Simulation summary

MgMnTeO6 (P-31c) was studied in r2SCAN+U, where its distance to the next valence band of its spin equals 0.05 eV. Within DFT (r2SCAN), NpBeBaN₃ (P-1) is found to have a hole mass (at 3° from the normal to the bc plane) of 4.4 m_e, a hole mass (at 3° from c) of 9.5 m_e and a hole mass (at 5° from the normal to the ac plane) of 45 m_e. Within r2SCAN+rVV10, Cu₂Li₂Br₅ (P-1) is found to have an energy above hull of 71 meV/atom, a cohesive energy of 3.03 eV/atom and a density of 4.10 g/cm³. Within r2SCAN+rVV10, C₆H₂₄Br₂N₄O₂ (P2₁/c) is found to have a mean Bader basin volume (C) of 7.7 Å³, a mean Bader basin volume (H) of 4.6 Å³, a mean Bader basin volume (O) of 19.0 Å³, a mean Bader basin volume (N) of 12.6 Å³ and a mean Bader basin volume (Br) of 41.9 Å³. Within r2SCAN+rVV10, SnLi₂Cs₂I₆ (C2/m) is found to have a band centre from the valence band top (filled shells, I 5p) of -1.67 eV. Sn₂Sr₆N (Fm-3m) was studied in DFT (r2SCAN), where its elastic constant (C11) equals 64.8 GPa, its elastic constant (C12) equals 14.4 GPa and its elastic constant (C44) equals 28.6 GPa. La2CuMnSe5 (Cmc21) was studied in DFT (r2SCAN), where its volume equals 23.7 Å³ per atom. CsMgScTe3 (Cmcm) was studied in r2SCAN+rVV10, where its calculated least direct gap with spin-orbit coupling equals 1.30 eV. Within DFT (r2SCAN), CaNpRh5P2 (P4/mmm) is found to have a states at Fermi level with spin-orbit coupling of 0.43 per eV per atom. Cu2IrO5 (C2/c) was studied in DFT (r2SCAN), where its largest spin moment within a sphere equals 0.67 μB and its best other order less best altermagnet equals -5.6 meV per magnetic atom. Within DFT (r2SCAN), Ba2AgAl3 (Cm) is found to have an absorption of a small sphere in water (400 to 700 nm) of 18 μm²/μm³ and an absorption of a small sphere in water (700 to 1350 nm) of 7.2 μm²/μm³. Within r2SCAN+rVV10 shifted to the HSE06 gap, C₁₄H₁₄N₁₂O₆Zn (P-1) is found to have a refractive index at long wavelengths of 1.76, an electronic permittivity of 3.08, a refractive index at 589 nm of 1.80, a birefringence at long wavelengths of 0.425, a birefringence at 589 nm of 0.479 and a Abbe number of 25. BiIrTi (F-43m) was studied in DFT (r2SCAN), where its shear modulus equals 51.9 GPa, its Young's modulus equals 140 GPa, its Poisson ratio equals 0.35, its density equals 12.1 g/cm³, its hydrostatic bulk modulus equals 151 GPa and its universal anisotropy index equals 0.01. Sn₄Y₃Sr₂ (P2₁/c) was studied in DFT (r2SCAN), where its states at the Fermi level per eV per atom of its element (Sr 4d) equals 0.16, its states at the Fermi level per eV per atom of its element (Y 4d) equals 0.41, its states at the Fermi level per eV per atom of its element (Sn 5s) equals 0.008 and its states at the Fermi level per eV per atom of its element (Sn 5p) equals 0.12. elpasolite EuNaCs₂Cl₆ was studied in hybrid DFT (HSE06), where its calculated band gap equals 2.53 eV. Experimentally, EuNaCs2Cl6 (Fm-3m) has an optical gap of 3.61 eV (nanostructure, UV-vis absorption). PbCdCa (P-62m) was studied in hybrid DFT (HSE06), where its calculated band gap with spin-orbit coupling equals 0.00 eV.